{"formula": "As2GaSc", "sg": "P3m1, no. 156", "xc": "PBEsol", "electron band mass [m_0]": 0.75}
{"formula": "InN4Sc2Y", "sg": "P4/mmm, no. 123", "xc": "PBE", "ΔE_f [eV atom⁻¹]": -1.23}
{"formula": "N6Nb2V3Zr", "sg": "P3m1, no. 156", "case": "-1% uniaxial strain along [0001]", "xc": "PBE", "average transverse strain [%]": 0.226}
{"formula": "Ge3N8Si3", "sg": "Pm, no. 6", "case": "-1.5% biaxial strain in the (100) plane", "xc": "PBEsol", "theoretical VBM–CBM gap [eV]": 3.41}
{"formula": "GeHf2O8Zr", "sg": "Pmm2, no. 25", "xc": "PBEsol", "ΔE_f [eV atom⁻¹]": -2.93}
{"formula": "AgAl2Ni", "sg": "P-6m2, no. 187", "xc": "EAM (force field)", "remark": "doubtful: it relaxed to a cell whose proportions differ from the given one's by over 8%; without LO-TO splitting", "highest Γ-point phonon frequency [1/cm]": 289}
{"formula": "Cd2SeTe", "sg": "P3m1, no. 156", "xc": "r2SCAN", "shear modulus (VRH average) [GPa]": 14.11, "Young's modulus (Voigt–Reuss–Hill average) [GPa]": 38.30, "C11 [GPa]": 65.09, "C12 [GPa]": 37.63, "C13 [GPa]": 30.83}
{"formula": "SiO2", "sg": "C2221", "case": "-1.5% biaxial strain in the (100) plane", "xc": "r2SCAN", "lattice constant a [angstrom]": 4.906, "lattice constant b [angstrom]": 8.711, "cell length c [angstrom]": 8.081, "density [g/cm^3]": 2.311, "mean nearest-neighbour (NN) spacing [angstrom]": 1.606, "minimum first-shell coordination distance d_min of Si [angstrom]": 1.599, "lab value": "SiO2 (C2221): a = 5.034, b = 8.755, c = 8.212 Å (diffraction, on the paper's own axes); unstrained SiO2 (α-tridymite, C2221): density 2.26 g/cm³"}
{"formula": "N2NbZr", "sg": "P-6m2, no. 187", "case": "+1.5% biaxial strain in the (0001) plane", "xc": "LDA", "atomic volume [Å^3/atom]": 11.1}
{"formula": "GeSn2Te3", "sg": "P-3m1, no. 164", "case": "+2% biaxial strain in the (11-20) plane", "xc": "PBE", "atomic volume [Å^3/atom]": 31.9}
{"formula": "C4Ti3Zr3", "sg": "P3m1, no. 156", "xc": "PBE", "remark": "doubtful: it includes the strain energy of another functional's geometry", "ΔE_f [eV atom⁻¹]": -0.71}
{"formula": "wolframite-type gallium tantalate", "xc": "LDA", "theoretical VBM–CBM gap [eV]": 3.39, "lab value": "band gap 4.61 eV (powder, diffuse reflectance)"}
{"formula": "Co3Li4MnO8", "sg": "R-3m, no. 166", "case": "-3% biaxial strain in the (0001) plane, other dimensions held", "xc": "PBE", "mean nearest-neighbour (NN) spacing [angstrom]": 1.953, "minimum first-shell coordination distance d_min of Co [angstrom]": 1.917, "maximum distance from Co to its first-shell neighbors [angstrom]": 1.925}
{"formula": "GaInSe2", "sg": "P4/mmm, no. 123", "case": "+4.5% biaxial strain in the (001) plane, other dimensions held", "xc": "PBEsol", "density of electronic states g(E) within roughly 0.2 eV on either side of the Fermi level [states/eV per atom]": 0.445, "ΔE vs. the undeformed cell [meV per atom]": 32.88, "mean biaxial stress (tension positive) [GPa]": 4.723}
{"formula": "Al4As3P", "sg": "Pmm2, no. 25", "case": "-1.6% biaxial strain in the (001) plane", "xc": "r2SCAN", "atomic volume [Å^3/atom]": 21.9}
{"formula": "C8Si7Sn", "sg": "R3m, no. 160", "case": "+2.4% shear strain between [0001] and [1-100]", "xc": "PBEsol", "mean nearest-neighbour (NN) spacing [angstrom]": 1.893, "minimum first-shell coordination distance d_min of C [angstrom]": 1.841, "maximum distance from C to its first-shell neighbors [angstrom]": 2.048}